Within PBEsol, Ge₃STe₂ in Cm, no. 8 is found to have a cell volume per atom of 23.7 Å^3/atom.
Within PBE+D3(BJ), Cl_Se (site 2 of 3) in SSe₃W₂ in P3m1, no. 156 (sublattice concentration 1/12) (remark: doubtful: the cell may not be fully relaxed) is found to have a net μ_spin per cell of 0.216 μ_B and a maximum spin magnetic moment on a single atom of 0.050 μ_B.
The (100) surface of CaPd₂Si₂ in I4/mmm, no. 139 (6.2 Å thick) was studied in PBEsol, where its ⟨dNN⟩ equals 2.515 Å, its separation of the film's two opposite outermost atomic planes equals 4.324 Å and its shortest interatomic distance d_min equals 2.338 Å.
Within rigid-ion Morse (force field), BaO₆SnSrTi in F-43m, no. 216 is found to have a cell volume per atom of 13.1 Å^3/atom.
Within revTPSS, neutral V_Se (next to 3 Ti) in Se₄SnTi in P-3m1, no. 164 (24-atom host supercell, chemical potentials taken from the elemental phases) (remark: doubtful: it includes the strain energy of another functional's geometry) is found to have a formation energy of 2.50 eV.
A neutral Fe-on-As antisite in Li2Fe2PAs in P4mm (24-atom cell) was studied in PBE, where its density of states within about 0.4 eV of the Fermi energy equals 0.620 states/eV per atom, its spin polarisation in the vicinity of the Fermi level equals -13.35 %, its net μ_spin per cell equals 6.537 μ_B and its maximum spin magnetic moment on a single atom equals 2.552 μ_B.
Within PBE, the (110) surface of ferroelectric NNaO₂ (11.9 Å thick) is found to have a calculated VBM–CBM gap of 2.34 eV. In experiments on bulk NNaO2 (Imm2), the optical gap is 3.22 eV (77 K, optical absorption onset).
A freestanding sheet of GaIn₅Se₄Te₂ in Cm, no. 8 (number of layers: 2) was studied in LDA, where its harmonic average of the effective mass of holes over crystal directions equals 1.327 mₑ.
KO₃Sb in R-3, no. 148 was studied in r2SCAN, where its heat of formation equals -1.78 eV atom⁻¹.
Within SevenNet-0 (machine-learned potential), CsKSe in F-43m, no. 216 is found to have a bulk modulus K of 14 GPa.
Within LDA, Cu₂PdRh₃ in P-62m, no. 189 is found to have a magnetic moment per atom of 0.00 μ_B/atom.
F_O (site 3 of 4) in Mg₃O₄Zn in Pmm2, no. 25 (sublattice concentration 1/16) was studied in SevenNet-0 (machine-learned potential), where its substitutional energy equals 0.34 eV.